Calculated properties

orthorhombic AuAsF4 in Cmmm
functional: PET-MAD-S 1.6 (machine-learned potential)
average volume per atom: 16 Å^3/atom

LaMnFe in Imma
functional: MACE-MPA-0 (machine-learned potential)
average volume per atom: 18 Å^3/atom

TiTaCo6 in P4/mmm, +1.5% biaxial strain in the (100) plane
functional: EAM (force field)
average volume per atom: 13 Å^3/atom

tetragonal Ni2SrAs2 in I4/mmm, -1.2% biaxial strain in the (001) plane
functional: MACE-MPA-0 (machine-learned potential)
average volume per atom: 18 Å^3/atom

monoclinic SnNiP2O8 in C2/m
functional: DFT (PBE)
average volume per atom: 12 Å^3/atom

Sr2GaTaO6 in I4/m, -1% biaxial strain in the (001) plane
functional: PET-OMat-S+D3(BJ) (machine-learned potential)
average volume per atom: 12 Å^3/atom
observed: unstrained Sr2GaTaO6 (I4/m): volume = 12.27 Å³/atom (298 K, diffraction)

A15 Cr3Ge
functional: PET-OMAD-S (machine-learned potential)
average volume per atom: 12 Å^3/atom

monoclinic Cu5MgO6 in Cm
functional: MACE-MPA-0 (machine-learned potential)
average volume per atom: 12 Å^3/atom

cubic dipotassium hexachlorotungstate in Fm-3m, +0.5% biaxial strain in the (001) plane
functional: SevenNet-0 (machine-learned potential)
average volume per atom: 28 Å^3/atom

orthorhombic PdPtFeCr in Pmm2
functional: CHGNet 0.3.0 (machine-learned potential)
average volume per atom: 14 Å^3/atom

orthorhombic SiGe in Pmma, -2.4% uniaxial strain along [001]
functional: DFT (PBEsol)
average volume per atom: 21 Å^3/atom

hexagonal AlInTe3 in P6_3/mmc, at 6 GPa
functional: DFT (PBE)
average volume per atom: 29 Å^3/atom

orthorhombic GeSi2O6 in C222
functional: MACE-MPA-0 (machine-learned potential)
average volume per atom: 15 Å^3/atom

GaAlCO in P3m1
functional: revPBE
average volume per atom: 13 Å^3/atom

monoclinic SnSi2O6 in C2, +0.5% uniaxial strain along [100]
functional: MACE-MPA-0+D3(BJ) (machine-learned potential)
average volume per atom: 14 Å^3/atom

rhombohedral Ga3In4PAs6 in R3m, -0.5% uniaxial strain along [0001]
functional: PET-OMat-S (machine-learned potential)
average volume per atom: 27 Å^3/atom

rock-salt SnS in Fm-3m
functional: DFT (PBEsol)
average volume per atom: 24 Å^3/atom
observed: volume = 24.39 Å³/atom (diffraction)

tetragonal Pd2CeSi2 in I4/mmm
functional: SevenNet-0 (machine-learned potential)
average volume per atom: 18 Å^3/atom

PbSb2O6 in P-31m, +0.5% biaxial strain in the (11-20) plane
functional: DFT (PBE)
average volume per atom: 15 Å^3/atom
observed: unstrained PbSb2O6 (P-31m): volume = 14.49 Å³/atom (diffraction)

monoclinic Sn2GeSiO8 in Pm, +3% biaxial strain in the (001) plane
functional: rigid-ion Morse (force field)
average volume per atom: 11 Å^3/atom

tetragonal CoLaPS in P4/nmm
functional: DFT (PBEsol)
average volume per atom: 18 Å^3/atom

tetragonal InCd2PO2 in I4/mmm
functional: MACE-MPA-0 (machine-learned potential)
average volume per atom: 18 Å^3/atom

trigonal In3Ni2 in P-3m1
functional: DFT (PBEsol)
average volume per atom: 17 Å^3/atom
observed: volume = 17.65 Å³/atom (diffraction)

trigonal Zn2Hg3CdSe6 in P3m1
functional: SevenNet-l3i5 (machine-learned potential)
average volume per atom: 28 Å^3/atom

hexagonal ScInO3 in P6_3/mmc, at 3 GPa
functional: DFT (PBEsol)
average volume per atom: 13 Å^3/atom

orthorhombic CoK2P2 in Cmcm
functional: DFT (PBE)
average volume per atom: 25 Å^3/atom

A15 Nb3Si in Pm-3n, at 6 GPa
functional: r2SCAN meta-GGA
average volume per atom: 16 Å^3/atom
observed: Nb3Si (Pm-3m) at ambient pressure: volume = 18.79 Å³/atom (diffraction)

tetragonal Zr2CaSrO6 in I-42m, -1% uniaxial strain along [001]
functional: rigid-ion Morse (force field)
average volume per atom: 14 Å^3/atom

zincblende gallium mononitride in F-43m
functional: optB88-vdW
average volume per atom: 12 Å^3/atom
observed: GaN (P63mc): volume = 11.52 Å³/atom (diffraction)

trigonal AlGaN2 in P3m1, +0.75% uniaxial strain along [0001]
functional: DFT (PBE)
average volume per atom: 11 Å^3/atom

GaAl2N3 in C222, at 7.5 GPa
functional: r2SCAN meta-GGA
average volume per atom: 10 Å^3/atom

PbF2 in Fm-3m, +2.4% biaxial strain in the (001) plane
functional: PET-OMAD-S (machine-learned potential)
average volume per atom: 17 Å^3/atom
observed: unstrained PbF2 (Fm-3m): volume = 17.38 Å³/atom (diffraction)